Calculated properties

- CuPt-ordered InAs$_{0.5}$P$_{0.5}$ in R3m, H$_{i}$ center: HSE06 (+/0) level relative to the valence band maximum 0.83 eV, donor ionization energy (+/0) 0.00 eV
- AgAuTeSe3 in P21/m, N on Se's site, site 2e at 0.4 0.25 0.35, in the growth that favours it most: r2SCAN+rVV10 with HSE06 band edges formation energy in the 0 charge state with the Fermi level at the valence band maximum 3.44 eV, formation energy in the -1 charge state with the Fermi level at the valence band maximum 3.61 eV
- ordered HgTe$_{0.8}$Se$_{0.2}$ in R3m, (0001) face, terminated by Hg over Se: r2SCAN+rVV10 workfunction 3.8 eV
- cotunnite-type calcium difluoride, Cl$_{F}$ center, Wyckoff position 4c at (0.48, 0.25, 0.84), growth conditions giving the defect its lowest formation energy: r2SCAN with HSE06 band edges formation energy in the -2 charge state with the Fermi level at the valence band maximum 22.14 eV
- Cs$_2$Ac$_2$ZrSe$_6$ in C2/m, Ac$_{Cs}$ center: HSE06 (remark: further charges may be stable) (2+/+) level relative to the valence band maximum 2.29 eV, (2+/+) level's depth below the conduction band minimum 0.39 eV
- LaSbS in P4/nmm, (100) face, terminated by LaSbS over LaSbS: r2SCAN+rVV10 surface formation energy 0.9 J/m^2
- LaIr$_3$Ge$_2$ in P6/mmm, (10-10) face, terminated by Ge over 2 Ir and, on the other side, terminated by LaIr over Ge: r2SCAN average surface energy 1.94 J/m^2, average isotropic surface stress (positive = tensile) 1.8 N/m
- CaAg$_2$ZrF$_8$ in I-4, (100) face, terminated by F over F and 2 F: r2SCAN surface formation energy 0.4 J/m^2
- gallium orthovanadate (GaVO$_4$) in C2/m, Ga$_{V}$ center, at the defect's most favorable μ limit: r2SCAN with HSE06 band edges (remark: further charges may be stable) E$_{form}$ (E$_F$ at midgap) 2.93 eV
- monoclinic ZrO2 in P21/c, Ge on Zr's site next to interstitial F: r2SCAN (remark: Ge_Zr–F_i can rearrange into a lower defect; the host may rearrange around F_i(0); F_i can rearrange into a lower defect) pairing energy (Ge$_{Zr}^{×}$ + F$_{i}^{×}$ -> (Ge$_{Zr}$–F$_{i}$)$^{×}$, positive = bound) 0.54 eV
- zinc aluminum selenide (ZnAl$_2$Se$_4$) in I-4, N$_{Se}$ center, at the defect's most favorable μ limit: r2SCAN with HSE06 band edges E$_{form}$ (E$_F$ at midgap) 2.06 eV
- BaMoOF$_4$ in Pbcm, (001) face, terminated by F over BaMoF$_2$, from the bulk band edges: HSE06 EA 4.0 eV
- Zr$_{0.75}$Y$_{0.25}$B$_{12}$ in Fm-3m, statistically disordered mixed crystal: r2SCAN average Zr–B nearest-neighbor distance 2.75 Å, average Y–B nearest-neighbor distance 2.77 Å
- Cs$_4$Mg$_3$H$_{10}$ in Cmce, Cu$_{i}$ center, chemical potential limit: equilibrium with host decomposition phases: r2SCAN with HSE06 band edges (remark: further charges may be stable) formation energy in the +3 charge state with the Fermi level at the valence band maximum -2.47 eV, formation energy in the +2 charge state with the Fermi level at the valence band maximum -1.78 eV, formation energy in the +1 charge state with the Fermi level at the valence band maximum -0.62 eV, formation energy in the 0 charge state with the Fermi level at the valence band maximum 2.52 eV, formation energy in the -1 charge state with the Fermi level at the valence band maximum 6.07 eV
- hexagonal antiperovskite Ba$_3$SbN, O$_{Sb}$ center: HSE06 (+/0) level relative to the valence band maximum 0.74 eV, donor ionization energy (+/0) 0.69 eV, acceptor ionization energy (0/-) 1.34 eV, (0/-) level's depth below the conduction band minimum 0.09 eV
- chalcopyrite silver selenogallate in I-42d: r2SCAN calculated minimum direct energy gap 0.84 eV [measured: band gap 1.76 eV (powder, room-temperature reflectance)]
- La$_3$MgAlS$_7$ in P6$_3$, (10-10) face, terminated by S over S and La: r2SCAN offset of occupied surface levels above the VB edge 0.41 eV, average surface stress (f$_{xx}$ + f$_{yy}$)/2 (positive in tension) 0.9 N/m
- alpha-aluminum(III) oxide in R-3c, V$_{O}$-F$_{O}$ pair: PBE0 (remark: F_O–v_O(-2) has rearranged away from the named sites) pairing energy (F$_{O}$′ + V$_{O}$′ -> (F$_{O}$–V$_{O}$)′′, positive = bound) 1.29 eV
- C$_5$H$_{10}$N$_7$NaO$_2$ in P-1, (101) face, terminated by H (out of NaH) over O (out of H$_2$O), 2 H (out of H$_2$O), N, CN, Na (out of NaH) and N: r2SCAN+rVV10 offset of occupied surface levels above the VB edge 0.14 eV, depth of empty surface states below the conduction band minimum 0.11 eV, average surface stress (f$_{xx}$ + f$_{yy}$)/2 (positive in tension) 0.1 N/m
- dicalcium stannate (Ca$_2$SnO$_4$) in Pbam, (010) face, terminated by O over Ca: r2SCAN surface formation energy 1.4 J/m^2
- CaPtGe$_2$ in Cmcm, (100) face, terminated by CaPtGe$_2$ over CaPtGe$_2$: r2SCAN workfunction 4.0 eV
- polar orthorhombic hafnium(IV) oxide in Pca2$_1$, Si$_{Hf}$-Si$_{Hf}$ pair: HSE06 pairing energy (E$_F$ at midgap, positive = bound) 0.94 eV, pairing energy (E$_F$ at the CBM, positive = bound) -0.23 eV, pairing energy (neutral pair from neutral constituents, positive = bound) 0.94 eV
- Nb2O5 in P1, interstitial H, in the growth that favours it most: r2SCAN with HSE06 band edges E$_{form}$ (E$_F$ at midgap) -1.11 eV
- wurtzite beryllium telluride, (21-30) face, terminated by BeTe over BeTe, from the bulk band edges: HSE06 EA 2.6 eV